Computed values

According to r2SCAN, the (100) surface of Zr6MoRh (I4/mmm) (4.6 Å film) has a mean nearest-neighbor separation of 2.736 Å, a z_max − z_min of the slab's atomic positions of 2.328 Å and a minimum nearest-neighbour distance of 2.626 Å.
At the SevenNet-l3i5 (machine-learned potential) level, monoclinic Ca3 Ga2 Pt4 (C2/m) shows a compression modulus of 79 GPa.
According to TPSSh, neutral interstitial Te (Teᵢ) in orthorhombic ordered PbSe₀.₅Te₀.₅ (Pmm2) (32-atom cell) has a theoretical largest energy gap near the Fermi level of 0.755 eV and a theoretical electronic gap between occupied and empty levels of 0.755 eV. Experiment gives undoped PbSe0.5Te0.5 (alloy, Fm-3m) a band gap of 0.3 eV (300 K, optical gap).
According to rVV10, a 2D sheet of monoclinic ordered Sn₀.₅Ge₀.₅S₀.₇₅Se₁.₂₅ (Pm) (1 layer) has an enthalpy of formation of -0.15 eV/atom.
According to revTPSS, the (112̄0) face of rhombohedral Ca1 Cl1 N1 Sr1 (R3m) (11.2 Å film) has an ionization potential (IP) of 2.71 eV.
At the SevenNet-l3i5+D3(BJ) (machine-learned potential) level, monoclinic Ca4 F5 H3 (Pm) shows an average volume per atom of 12.0 A^3/atom.
According to r²SCAN+D3(BJ)-ATM, a neutral vacant Fr site (Va_Fr) in cubic Cl6 Fr2 Si1 (Fm3̄m) (36-atom cell) has a theoretical largest energy gap near the Fermi level of 3.930 eV and a theoretical electronic gap between occupied and empty levels of 0.000 eV.
At the r2SCAN level, Fe5As4 (Imm2) shows a DOS within ~0.4 eV of EF of 0.613 states/eV per atom, an electron spin polarization in an energy window around EF of -29.65 % and a maximum atom-resolved spin moment of 2.870 μ_B.
According to HSE06, the (110) surface of MgCoZn12 (C2/m) (11.7 Å film) (remark: doubtful: it includes the strain energy of another functional's geometry) has a γ_surf of 1.07 J/m2.
At the rev-vdW-DF2 level, neutral interstitial Al (Alᵢ) in trigonal Al3 Ge2 Ni1 Sr3 (P31m) (27-atom cell) shows a DOS within ~0.4 eV of EF of 0.344 states/eV per atom.
According to r2SCAN, SnAg (P63/mmc) has a cell length a of 4.368 Å, a c-axis lattice parameter of 5.599 Å, a density of 8.133 g cm⁻³, a mean nearest-neighbor separation of 2.842 Å and a mean bond length at the Ag site for 8-fold coordination of 2.863 Å.
According to HSE06, the (112̄0) face of rhombohedral Ag1 Al6 (R3̄m) (5.7 Å film) (remark: doubtful: it includes the strain energy of another functional's geometry) has a γ_surf of 0.94 J/m2.
At the HSE06 level, a sheet of CaTlTeI (R3m) (2 layers) (remark: doubtful) shows an electron affinity χ of 5.26 eV.
According to r²SCAN+D3(BJ)-ATM+SOC, substitutional Pt on the Cu site (Pt_Cu) in stannite Cu₂HgSnSe₄ (I4̄2m) (1 in 8) has an energy of substitution of 1.41 eV.
According to r²SCAN+rVV10, substitutional Sb on the Mg site (Sb_Mg) in monoclinic ordered Mg₀.₂₅Cd₀.₅Hg₀.₂₅S (Pm) (1 in 4) has an energy of substitution of 4.63 eV.
At the PBEsol level, substitutional P on the Mg site (P_Mg) in wurtzite MgTe (1 in 24) shows a cell spin magnetic moment of 1 μ_B and a maximum atom-resolved spin moment of 0.445 μ_B.